GeO$_8$PbSiSn in P2 was studied in GW (G0W0@PBE), where its computed bandgap equals 1.98 eV.
GaInS$_2$ in R3m (-2% equibiaxial strain in (0001)) was studied in DFT-LDA, where its computed direct gap E$_g$,dir equals 1.139 eV.
A 2D slab of HfSe$_4$V (both in-plane lattice constants changed by +2%) was studied in DFT-LDA, where its WF equals 5.62 eV.
Within DFT (PBEsol), Ti2CN in R-3m is found to have a near-Fermi-level density of states (DOS, window half-width ≈ 0.2 eV) of 0.316 states/eV per atom and a Fermi velocity averaged over the Fermi surface of 6.244 10⁵ m/s.
H$_6$Na$_3$NbO$_7$ in R3 was studied in DFT (PBE), where its atomic volume equals 10.3 A^3/atom.
Within DFT-LDA, In4TeSeS2 in P3m1 (remark: doubtful: it includes the strain energy of another functional's geometry) is found to have a ΔE$_f$ of -0.47 eV atom⁻¹.
Within SevenNet-l3i5 (machine-learned potential), Br$_2$Cu$_3$O$_4$Sr$_2$ in I4/mmm (+0.5% axial strain in the [001] direction) is found to have an atomic volume of 19.2 A^3/atom. Experiment gives unstrained Br2Cu3O4Sr2 (I4/mmm) a volume of 18.22 Å³/atom (diffraction).
MgZrN2 in R-3m was studied in DFT (PBE), where its atomic volume equals 11.6 A^3/atom.
Within DFT-LDA, titanium orthosilicate (TiSiO$_4$) in Pnc2 is found to have a m$_h$* (harmonic average over directions) of 1.442 m_e.
Within DFT (PBEsol), LiNaNb$_2$O$_6$ in R3 (+1% equibiaxial strain in (0001)) is found to have an atomic volume of 11.5 A^3/atom.
Within GFN1-xTB (tight binding), SC16 copper monobromide is found to have an atomic volume of 22.3 A^3/atom. In experiments on CuBr (F-43m), the volume is 23.09 Å³/atom (diffraction).
Within PBE+U, O$_6$SrV$_3$ in R3m is found to have a ΔE$_f$ of -2.28 eV atom⁻¹.
Within r2SCAN meta-GGA, ZrO2 in C2/m is found to have a computed direct gap E$_g$,dir of 5.164 eV. When ZrO2 (monoclinic, P21/c) is measured, the smallest direct gap is 5.3 eV (electron energy loss spectroscopy).
MnFe2Pt in P-6m2 was studied in r2SCAN meta-GGA (remark: doubtful), where its atomic volume equals 13.8 A^3/atom.
C$_6$HfNb$_3$Ta$_2$ in Cm (-3% equibiaxial strain in (100)) was studied in DFT (PBE), where its computed bandgap equals 0.00 eV.
Within DFT (PBE), Al$_3$GaIn$_2$P$_6$ in Cm is found to have an electron effective mass of 0.37 m_e.
Within RPBE, bismuth oxyselenide (Bi$_2$O$_2$Se) in I4/mmm (-0.8% equibiaxial strain in (110)) is found to have a ΔE vs. the undeformed cell of 1.079 meV/atom and a mean in-plane stress σ$_∥$ (positive = tensile) of -1.089 GPa.
Ba$_2$HfO$_6$Zr in P4/mmm was studied in DFT (PBE), where its crystallographic density D$_x$ equals 7.082 g/cc, its average distance from each atom to its closest neighbor equals 2.278 Å, its lattice parameter along the a axis equals 5.966 Å, its c-axis lattice parameter equals 4.218 Å and its mean Hf-site bond distance (CN = 6) equals 2.102 Å.
Within DFT (PBE), Al$_2$O$_6$ScY in P$\bar{3}$m1 (-1% equibiaxial strain in (0001)) is found to have a m$_h$* (harmonic average over directions) of 1.198 m_e, a ΔE vs. the undeformed cell of 1.967 meV/atom and a mean in-plane stress σ$_∥$ (positive = tensile) of -2.650 GPa.
KNaNbO$_6$Ta in Pmmm (-2.4% equibiaxial strain in (100)) was studied in LAK, where its computed direct gap E$_g$,dir equals 2.659 eV.
Within DFT-LDA, Hf$_2$O$_8$SiSn in I$\bar{4}$m2 (-1.5% equibiaxial strain in (001)) is found to have an electron effective mass of 0.59 m_e.
Within GW (G0W0@PBE), KMgP in P4/nmm (-4.5% equibiaxial strain in (110)) is found to have a computed bandgap of 3.07 eV.
Within rigid-ion Morse (force field), GeSi3O8 in C2 is found to have an atomic volume of 14.5 A^3/atom.
Within CHGNet 0.3.0 (machine-learned potential), magnesium metastannate (MgSnO$_3$) in Pm$\bar{3}$m (remark: without LO-TO splitting) is found to have a highest-frequency Γ mode without LO–TO splitting of 722 cm^-1.